Calculated properties

NbPSi (P4/nmm) by PBEsol, quasi-harmonic to first order → average linear thermal expansion coefficient at room temperature (PBEsol) 6.5 10⁻⁶/K, linear thermal expansivity α averaged from 300 K to 1000 K using the PBEsol functional 7.4 10⁻⁶/K, PBEsol Grüneisen parameter γ at room temperature 1.46
sodium titanium oxide Na$_{2}$TiO$_{3}$ (C2/m) by evGW0 → calculated band gap 6.04 eV
cesium potassium uranium oxide Cs$_{2}$K$_{8}$U$_{5}$O$_{20}$ (C2/m) by r2SCAN+rVV10 → total (electronic + ionic) dielectric constant 11.5
lithium strontium phosphide Li$_{4}$SrP$_{2}$ (R$\bar{3}$m) by r2SCAN, of the electrons alone → index of refraction 2.583, Δn 0.139
AsFeTe (P2$_{1}$/c) by r2SCAN → coherence fraction κ$_{C}$/(κ$_{P}$ + κ$_{C}$) at room temperature from r2SCAN BTE calculations 1 %, max-to-min anisotropy ratio of the phonon thermal conductivity at room temperature from r²SCAN BTE calculations 1.29, lattice contribution to the thermal conductivity along the least conducting axis at room temperature, calculated by solving the BTE with the r²SCAN functional 15.15 W m⁻¹ K⁻¹, mean phonon Γ/ω at room temperature (r2SCAN BTE) 0.3 %, lattice thermal conductivity along the most conductive direction at room temperature (BTE, r2SCAN) 19.61 W m⁻¹ K⁻¹, Λ$_{50}$ at room temperature (phonon BTE, r2SCAN) 94.1 nm
Pb2MgWO6 (R3) by HSE06 → calculated E$_{g}$ (direct) 4.13 eV, mass density 9.29 g/cm^3, E$_{hull}$ (compound itself excluded from the hull) 33 meV per atom; vs experiment: Pb2MgWO6 (C2221): density 9190 kg/m³
lithium cobalt sulfide LiCoS$_{2}$ (P$\bar{3}$m1), temperature: 300, bands: hse06, carriers: holes, doping: 19 by strained cells' levels (r2SCAN, without spin-orbit coupling) → valence-band deformation potential 1.1 eV
Os-Be compound Os$_{2}$Be (I4/mmm) by PBEsol → ΔH$_{f}$ -0.11 eV per atom
sodium arsenide Na$_{3}$As (Fm$\bar{3}$m), temperature: 300 by PET-OMAD, anharmonic (SCPH) (on a structure that the potential relaxed and DFT didn't) → minimum static SCPH frequency in the supercell at room temperature with a machine-learning interatomic potential 24 cm^-1, static ω of the softest cell-doubling phonon (T = 300 K, SCPH, ML potential) 24 cm^-1, static frequency of the lowest Γ-point optical phonon, if polar, at room temperature from SCPH with a machine-learned potential 90 cm^-1, lattice anharmonicity σ from SCPH calculations at room temperature with a machine-learned force field 0.38, F$_{vib}$(300 K, SCPH, MLIP) -46.1 meV per atom, minimum T with no imaginary phonon modes (SCPH + MLIP) 60 K
Cs$_{2}$FNbO$_{3}$ (Cm) by r2SCAN → r2SCAN-calculated ε$_{inf}$ 3.61
BiSBr (P4/nmm) by HSE06 → calculated band gap 1.26 eV; vs experiment: BiSBr (Pnma): band gap 1.95 eV (experimental value quoted from Springer Materials)
strontium lead oxide Sr$_{2}$PbO$_{3}$ (Cm) by r2SCAN → cell volume per atom 17.5 Å³ per atom
potassium mercury antimonide KHgSb (P6$_{3}$/mmc) by HSE06 → calculated band gap 0.00 eV; vs experiment: band gap 0.2 eV (roughly, an indirect gap, at 10 K, by angle-resolved photoemission, on a single crystal)
K$_{3}$NbSeTe$_{3}$ (Pnma) by r2SCAN+rVV10 → cell volume per atom 36.7 Å³ per atom
elpasolite Cl$_{6}$Cs$_{2}$KSc by r2SCAN+rVV10 → electron effective mass m* 3.44 mₑ
lithium beryllium phosphide LiBe$_{2}$P$_{2}$ (P$\bar{3}$m1) by r2SCAN → ΔH$_{f}$ -0.43 eV per atom